When unstrained Cs2TiF6 (P-3m1) is measured, the volume is 18.59 Å³/atom (295 K, diffraction). PET-OMat-S+D3(BJ) (machine-learned potential) predicts that trigonal cesium titanium fluoride Cs2TiF6 (space group P-3m1, trigonal) (-1.2% [1-100] uniaxial strain) has a volume of 18.8 Å³/atom. WC predicts that trigonal rubidium tin fluoride Rb2SnF6 (space group P-3m1, trigonal) has a volume of 17.0 Å³/atom.